Calculated properties

formula & symmetry & system & measured & functional & remark & result \\
\hline
Sc$_{4}$Rh$_{3}$Cu & P4/mmm, No. 123 & - & - & MACE-MPA-0 (machine-learned potential) & without LO-TO splitting & highest Γ-point phonon frequency 249 cm^-1 \\
Mn$_{4}$Pd$_{8}$MgZnBi$_{2}$ & C2/m, No. 12 & - & - & HSE06 hybrid DFT & - & V/N 16.7 Å³/atom \\
C$_{10}$H$_{12}$N$_{2}$ & Cc, No. 9 & at p = 2 GPa & - & r2SCAN+D3(BJ) & - & lowest q = 0 optical phonon frequency ν$_{opt}$ (minus sign if imaginary) 11.98 cm^-1 \\
Cu$_{2}$TiSe$_{2}$Te & Imm2, No. 44 & (001) plane strained biaxially by +3%, remaining dimensions unchanged & - & HSE06 hybrid DFT & - & calculated band gap 1.24 eV \\
IrTa2Ge2 & C2/m & - & - & r2SCAN meta-GGA & - & mean distance between the iridium site and the 4 closest atoms 2.449 angstrom \\
MnCoPd$_{2}$Ge$_{8}$ & I4mm, No. 107 & - & - & MACE-MPA-0 (machine-learned potential) & not the ground state & formation energy from the elements 0.04 eV per atom \\
AuCl3 & P21/c & +3% biaxial strain in the (001) plane & - & r2SCAN+D3(BJ) & doubtful & hole effective mass m$_{h}$* harmonically averaged over directions 2.363 m_0 \\
Ti3Rh4Ni & P4/mmm & - & - & WC & - & calculated band gap 0.00 eV \\
MgHg$_{2}$ZnTe$_{4}$ & R3m, No. 160 & R3m ordering, 10% unlike pairs & - & HSE06 hybrid DFT & - & relative energy taking the R3m atomic ordering with 40% unlike-species pairs as zero -1.647 meV atom⁻¹ \\
SrCaCu2O4 & I4/mmm & - & - & r2SCAN+SOC & - & density of states within about 0.2 eV of the Fermi energy 0.184 states/eV per atom \\
TiCo$_{2}$Sn & P4/mmm, No. 123 & +0.5% (001) biaxial strain & unstrained TiCo2Sn (Fm-3m): volume = 13.96 Å³/atom (diffraction) & MACE-MPA-0 (machine-learned potential) & - & V/N 14.2 Å³/atom \\
Ir$_{2}$SbAsS$_{2}$ & P2$_{1}$, No. 4 & strained +6.75% in shear between [100] and [010] & - & HSE06 hybrid DFT & - & calculated band gap 1.89 eV \\
LiLa$_{2}$FeO$_{6}$ & R$\bar{3}$, No. 148 & -1% (11$\bar{2}$0) biaxial strain & - & r2SCAN+rVV10 & not the ground state & V/N 10.9 Å³/atom \\
ScAuV$_{2}$O$_{7}$ & C2, No. 5 & - & - & PET-OMat-S+D3(BJ) (machine-learned potential) & without LO-TO splitting & highest Γ-point phonon frequency 886 cm^-1 \\
MoFe3Te4 & P-43m & - & - & r2SCAN meta-GGA & doubtful & magnetization M 1.00 μB/atom \\
NbPd2CoSi4 & Pm & - & - & r2SCAN meta-GGA & - & density of states within about 0.2 eV of the Fermi energy 0.344 states/eV per atom \\